## ordered Sn0.25Ge0.25Si0.5O2 (Pm, no. 6)
SevenNet-l3i5+D3(BJ) (machine-learned potential) results
formation enthalpy: -2.14 eV atom⁻¹

## YInGa2Al2As6 (Cm, no. 8)
DFT-LDA results
formation enthalpy: -0.40 eV atom⁻¹

## SnTiSe4 (P-3m1, no. 164)
MACE-MPA-0 (machine-learned potential) results
remark: doubtful: it includes the strain energy of another functional's geometry
formation enthalpy: -0.51 eV atom⁻¹

## perovskite CdSnO3
PBE+D3(BJ) results
formation enthalpy: -1.56 eV atom⁻¹

## PtCu5Al2 (R-3m, no. 166)
TPSS results
remark: doubtful: it includes the strain energy of another functional's geometry
formation enthalpy: -0.27 eV atom⁻¹

## A15 V3Si (Pm-3n, no. 223)
DFT (PBEsol) results
formation enthalpy: -0.51 eV atom⁻¹
measured: formation enthalpy -0.4809 eV/atom (powder, calorimetry)

## Si3Sb4 (I-43d, no. 220)
DFT (PBEsol) results
remark: doubtful: it includes the strain energy of another functional's geometry
formation enthalpy: 0.33 eV atom⁻¹

## WVS4 (P-3m1, no. 164)
r2SCAN+rVV10 results
remark: doubtful: it includes the strain energy of another functional's geometry
formation enthalpy: -1.03 eV atom⁻¹

## AsSbSTe2 (R3m)
r2SCAN meta-GGA results
remark: doubtful: it includes the strain energy of another functional's geometry
formation enthalpy: -0.08 eV atom⁻¹

## W3VS8 (Pmm2, no. 25)
DFT-LDA results
remark: doubtful: it includes the strain energy of another functional's geometry
formation enthalpy: -1.04 eV atom⁻¹

## Ti2CCl2 MXene
rVV10 results
formation enthalpy: -1.51 eV atom⁻¹

## NaZn2Ga2 (I4/mmm)
optB88-vdW results
remark: doubtful: it includes the strain energy of another functional's geometry
formation enthalpy: -0.03 eV atom⁻¹

## WMo2 (Fmmm, no. 69)
PET-MAD-S 1.6 (machine-learned potential) results
formation enthalpy: 0.00 eV atom⁻¹

## ZnBiS (Pnma, no. 62)
DFT (PBEsol) results
formation enthalpy: -0.22 eV atom⁻¹

## GaInAl2N4 (P2/m)
MACE-MPA-0 (machine-learned potential) results
formation enthalpy: -0.46 eV atom⁻¹

## ordered Ta0.5Nb0.5P (Imm2, no. 44)
SevenNet-l3i5 (machine-learned potential) results
formation enthalpy: -0.97 eV atom⁻¹

## Sc2Ge2S5 (P-3m1, no. 164)
DFT (PBE) results
remark: doubtful: it includes the strain energy of another functional's geometry
formation enthalpy: -1.09 eV atom⁻¹

## tetragonal perovskite KNbO3
MACE-MPA-0+D3(BJ) (machine-learned potential) results
formation enthalpy: -2.66 eV atom⁻¹
measured: KNbO3 (orthorhombic perovskite, Amm2): formation enthalpy -1336 kJ/mol (powder, 298 K, oxide melt solution calorimetry with thermochemical cycle)

## Sr3As4 (Fdd2, no. 43)
SevenNet-0 (machine-learned potential) results
formation enthalpy: -0.95 eV atom⁻¹

## MgFeGe (P-62m, no. 189)
DFT (PBEsol) results
formation enthalpy: -0.11 eV atom⁻¹

## Zr3N4 (I-43d, no. 220)
DFT (PBEsol) results
formation enthalpy: -1.46 eV atom⁻¹

## Li2Ca4ZnCd (R-3m)
DFT (PBE) results
formation enthalpy: -0.15 eV atom⁻¹

## Au3Zn (Pm-3m, no. 221)
r2SCAN meta-GGA results
formation enthalpy: -0.12 eV atom⁻¹

## ordered Sn0.25Si0.25Ge0.5 (P3m1, no. 156), P3m1 ordering, 33% unlike pairs
DFT (PBEsol) results
formation enthalpy: 0.08 eV atom⁻¹